First-principles data

Compound, Symmetry, Case, lab value, Method, Remark, top zone-centre optical mode [cm^-1]
Sn₂CSiO₈, C2, -, -, MACE-MPA-0+D3(BJ) (machine-learned potential), doubtful: it relaxed to a cell whose proportions differ from the given one's by over 8%; without LO-TO splitting, 1004
La₂NiAlO₆, P4/mmm, -, -, PET-OMat-S (machine-learned potential), without LO-TO splitting, 660
ordered Sn₀.₅Ge₀.₅O₂, Cmmm, +5.4% [001]/[010] shear strain, -, MACE-MPA-0 (machine-learned potential), without LO-TO splitting, 735
WMoS3Te, P3m1, -, -, PBE+D3(BJ), without LO-TO splitting, 452
L10 NiFe, P4/mmm, -, -, SevenNet-l3i5 (machine-learned potential), without LO-TO splitting, 236
Mg2Sb, Fm-3m, -, -, r2SCAN, without LO-TO splitting, 185
HfNb₂CN₂, I4mm, -, -, MACE-MPA-0 (machine-learned potential), without LO-TO splitting, 573
WP, P6̄m2, -, -, PET-MAD-S 1.6 (machine-learned potential), without LO-TO splitting, 384
SiS₂, P2₁/c, +0.5% isotropic strain within the (100) plane, "unstrained SiS2 (bulk chain structure of edge-sharing tetrahedra, Ibam): highest zone-centre phonon = 630 cm⁻¹ (Raman)", PET-OMAD-S+D3(BJ) (machine-learned potential), without LO-TO splitting, 595
LaAlO₃, I4/mcm, +1% isotropic strain within the (001) plane, -, PBE, without LO-TO splitting, 721
BiSbO₄, Cmmm, 4 GPa, "BiSbO4 (C2/c) at ambient pressure: highest zone-centre phonon = 783 cm⁻¹ (powder, Raman)", PBE, without LO-TO splitting, 681
LiInS2, P3m1, -, "LiInS2 (Pna21): highest zone-centre phonon = 400 cm⁻¹ (at room temperature, by infrared reflectivity, on a single crystal)", PBEsol, without LO-TO splitting, 420
MoNi, P4/mmm, -, -, PBE, without LO-TO splitting, 273
InBP₂, P4̄m2, -, -, PBEsol, without LO-TO splitting, 637
Sr₂VSnS₆, P3̄m1, -, -, MACE-MPA-0 (machine-learned potential), without LO-TO splitting, 344
MgCuCl₄, -, sheet, -, PBE, without LO-TO splitting, 320